compound, space group, theory, remark, formation energy [eV per atom], experimental value
SrPdF6, Fm-3m, DFT-LDA, -, -2.49, -
Ga4BSb5, "Imm2, No. 44", N12, doubtful: it includes the strain energy of another functional's geometry, 0.02, -
CdZnI3Br, P1, HSE06+D3(BJ), -, -0.99, -
CaIrRuGe2, I-4m2, r²SCAN, -, -0.67, -
Zn2OCl2, "P-3m1, No. 164", rVV10, -, -1.23, -
SnSrS2, "R-3m, No. 166", PET-OMat-S (machine-learned potential), -, -1.25, -
Al4GaN5, "I4/m, No. 87", GGA-PBEsol, -, -1.15, -
SrPd3Au2, P6/mmm, HSE, doubtful: it includes the strain energy of another functional's geometry, -0.55, -
AlInPAs, "Pmm2, No. 25", GGA-PBEsol, -, -0.34, -
chalcopyrite CuInS2, I-42d, GGA-PBEsol, -, -0.51, "formation enthalpy -222 kJ/mol (give or take 0.034, from 902 to 1,110 K, by Knudsen-cell mass spectrometry)"
Al5CuMo2, "P4/mmm, No. 123", DFT-LDA, -, -0.29, -
AlIn2Hf, "I-4m2, No. 119", RPA@r²SCAN, -, -0.16, -